DFT results

Cu3Ni [Pm-3m]; PBE; crystallographic density Dx 8.885 g cm⁻³; mean distance to the closest neighbouring atom 2.545 Å; cell parameter a 3.598 Å; mean interatomic distance between nickel and its 12 nearest neighbouring atoms 2.545 Å; mean interatomic distance between copper and its 12 nearest neighbouring atoms 2.545 Å
ScTaO4 [C2/m]; r2SCAN; E_form -3.48 eV/atom
Sc2TaNbO8 [C222]; r2SCAN; E_form -3.42 eV/atom
ZrOS (001) surface [P213], 8.5 Å film; HSE06@PBE; calculated lowest direct bandgap 3.395 eV
InBNSb (11-20) surface [P3m1], 3.6 Å film; rev-vdW-DF2; surface energy σ 0.35 J/m²
Ge3SiO8 [P2/m]; rVV10 (remark: doubtful: it includes the strain energy of another functional's geometry); E_form -1.95 eV/atom
HfCoNiSi2 (010) surface [C2/m], 3.7 Å film; r2SCAN+rVV10; calculated bandgap 0.00 eV
Nb3CN2 [Amm2], (010) surface, 4.6 Å film; r2SCAN; surface energy σ 3.32 J/m²
Zr2CS MAX phase (11-20) surface, 5.1 Å film; LDA; calculated bandgap 0.00 eV; vs observed: bulk Zr2CS (211 MAX phase, hexagonal, P63/mmc): band gap 0 eV (metallic, no gap)
BeZnS2 [P3m1], P replacing S (P(S)) (next to 3 Be and 1 Zn), under -3% of biaxial strain in the (0001) plane, 1 in 18; PET-OMat-S (machine-learned potential); substitutional energy 2.08 eV
CuPt-ordered Ga2PAs (11-20) surface [R3m], 4.0 Å film; LDA; calculated lowest direct bandgap 0.736 eV; vs observed: GaP0.5As0.5 (alloy, F-43m): smallest direct gap 2.04 eV (polycrystal, 1e+17 carriers per cm³, 300 K, electroreflectance)
NbO2 [P63/mmc], 2D sheet, 1 layer; PBE+D3(BJ); cleaving energy 0.44 J/m²
zinc blende CdS; PET-OMat-S (machine-learned potential); cell volume per atom 26.1 Å³/atom; vs observed: volume 24.81 Å³/atom (diffraction)
wurtzite GaP [P63mc], Cd replacing Ga (Cd(Ga)), 5.56% Cd; PBEsol; cell parameter a 3.837 Å; lattice parameter c 6.357 Å; mean distance between the dopant and its 4 nearest neighbours 2.485 Å; per-atom volume change ΔV/V0 1.008 %
Ga2TeSe [R3m]; SevenNet-0+D3(BJ) (machine-learned potential); cell volume per atom 27.1 Å³/atom
Ba2CaMoO6 [Fm-3m], (110) surface, 9.0 Å film; PBE; surface energy σ 0.86 J/m²
Ge [Cmcm]; HSE06@PBE (remark: doubtful: the step to a band edge, which was taken from another method's bands, may not hold here); calculated lowest direct bandgap 0.736 eV
Ti2TaWN2 [P4mm], (110) surface, 4.3 Å film; PBEsol; surface energy σ 1.74 J/m²
Sc2AlN3 (100) surface [Cmc21], 5.3 Å film; LDA; electron affinity (EA) 2.32 eV
full-Heusler VFe2Al (110) surface, 8.0 Å film; PBEsol (remark: doubtful); mean distance to the closest neighbouring atom 2.345 Å; geometric slab thickness excluding atomic radii 6.389 Å; minimum nearest-neighbour distance 2.299 Å
Heusler MnNi2Sn (110) surface, 6.3 Å film; PBEsol; magnetic moment per atom 1.10 Bohr magnetons per atom
Re3MoO12 [P4/mmm], neutral Re interstitial, 32-atom cell, from the pure elements; PBEsol (remark: doubtful: the cell isn't fully relaxed); formation energy 3.37 eV
PtPdGeSi (010) surface [P21/m], 3.6 Å film; r2SCAN (remark: doubtful: it includes the strain energy of another functional's geometry); surface energy σ 1.04 J/m²
Fe2CoPd [P4/mmm]; EAM (force field) (remark: without LO-TO splitting); maximum zone-center phonon frequency (no LO-TO splitting) 283 cm⁻¹
Zr2NbN3 (10-10) surface [P-3m1], 11.0 Å film; PBE; electronic DOS in a window of about ±0.2 eV centered on the Fermi energy 0.456 states/eV per atom
PtSTe, 2D sheet; PBEsol; CBM effective mass 0.95 m_e
Ta2NbC3 (001) surface [Immm], 4.8 Å film; PBE; electronic DOS in a window of about ±0.2 eV centered on the Fermi energy 0.715 states/eV per atom
rock salt NiH (110) surface, 9.1 Å film; PET-OMat-S (machine-learned potential); surface energy σ 1.50 J/m²
TiCl4 [C2/c]; LDA (remark: doubtful: it includes the strain energy of another functional's geometry); E_form -1.78 eV/atom
cubic SrSi2 (001) surface, 4.9 Å film; revTPSS (remark: doubtful: it includes the strain energy of another functional's geometry); surface energy σ 0.86 J/m²
GaAl2P3 (11-20) surface [P3m1], 9.7 Å film; PBEsol; mean distance to the closest neighbouring atom 2.340 Å; geometric slab thickness excluding atomic radii 8.109 Å; minimum nearest-neighbour distance 2.314 Å
wurtzite MgO [P63mc]; MACE-MPA-0 (machine-learned potential); cell volume per atom 12.1 Å³/atom; vs observed: MgO (Fm-3m): volume 9.35 Å³/atom (300 K, diffraction)